Calculated properties

PET-OMAD-S (machine-learned potential) predicts that Hg₃Cd₃SSe₅ [P3m1] has a lowest optical phonon at the zone centre (negative if imaginary) of 15.99 cm⁻¹.

r2SCAN gives Ga₂NAs [Cm] (under biaxial strain of -0.5% in the (001) plane) a density of states within about 0.4 eV of the Fermi level of 0.056 states/eV per atom, an energy relative to the unstrained cell of 0.523 meV/atom and a mean in-plane stress, positive in tension of -0.964 GPa.

r2SCAN+rVV10 predicts that As₃Ga₃N₄Sb₂ [P3m1] (at a pressure of 2 GPa) (remark: doubtful) has a shortest distance from Sb to its first shell of neighbours of 2.728 Å.

PET-OMat-S (machine-learned potential) predicts that PtFe3SiS2 [R-3m] (remark: doubtful: it relaxed to a cell whose proportions differ from the given one's by over 8%) has a bulk modulus of 121 GPa.

HSE06@PBE predicts that M'-TaYO₄ (under biaxial strain of +1.5% in the (100) plane) has a calculated smallest direct gap of 6.343 eV. Measurements on unstrained TaYO4 (C2/c) find an optical gap of 5.0 eV (single crystal, absorption edge from Tauc plots of polarized transmittance).

PBE predicts that HgSO₄ [F4̄3m] (at a pressure of 6 GPa) has a volume of 23.4 Å³ per atom. As measured, HgSO4 (Pmn21) at ambient pressure has a volume of 12.59 Å³/atom (diffraction).

PBEsol gives Ga₅InN₆ [Cm] ((001)-plane biaxial strain: +1%, cell clamped out of plane) a mean electron mass of 0.13 electron masses.

MACE-MPA-0+D3(BJ) (machine-learned potential) predicts that rhombohedral Bi₂Se₃ (at a pressure of 6 GPa) has a lowest optical phonon at the zone centre (negative if imaginary) of 55.29 cm⁻¹.

PBE+U predicts that Pt₄Gd₃Ge₄ [I4̄3m] has a lattice constant a of 7.747 Å.

MACE-MPA-0+D3(BJ) (machine-learned potential) gives ordered Mo₀.₅W₀.₅Se₂ [P3̄m1] ([112̄0] axis strained uniaxially by +1.2%) an energy relative to the unstrained cell of 1.586 meV/atom and a uniaxial stress, positive in tension of 2.021 GPa.

vdW-DF-cx predicts that NiPt₃Ge₂Si₂ [Pm] (under biaxial strain of +1.6% in the (010) plane) has a volume of 15.3 Å³ per atom.

PBEsol gives HfGeSi4O12 [C2] (at 6 GPa) a calculated smallest direct gap of 4.632 eV.

PBEsol gives ordered Cd₀.₇₅Hg₀.₂₅Te [Cm] (under biaxial strain of +1% in the (100) plane) a lattice constant a of 15.12 Å, a lattice constant b of 4.646 Å, a lattice constant c of 8.036 Å, a density of 6.269 g/cm³, a mean distance to the nearest neighbour of 2.817 Å and a shortest distance from Te to its first shell of neighbours of 2.815 Å.

PET-MAD-S 1.6+D3(BJ) (machine-learned potential) gives SiC₃ [P4̄m2] (under biaxial strain of +4.5% in the (001) plane) a volume of 8.5 Å³ per atom.

LDA predicts that GeSiO4 [Cmmm] (+2% biaxial strain in the (001) plane) has a hole mass (harmonic mean over directions) of 1.330 m_e, an energy relative to the unstrained cell of 9.443 meV/atom and a mean in-plane stress, positive in tension of 8.480 GPa.

PBEsol gives rock-salt ZrN [Fm3̄m] (at a pressure of 7.5 GPa) a lattice constant a of 4.514 Å, a density of 7.601 g/cm³, a mean distance to the nearest neighbour of 2.257 Å, a shortest distance from Zr to its first shell of neighbours of 2.257 Å, a longest distance from Zr to its first shell of neighbours of 2.257 Å and a change in volume of -2.604 %. In experiments on ZrN (Fm-3m) at ambient pressure, the density is 7.32 g/cm³ (theoretical density). In experiments on ZrN (fcc metal lattice, Fm-3m) at ambient pressure, a = 4.585 Å (298 K).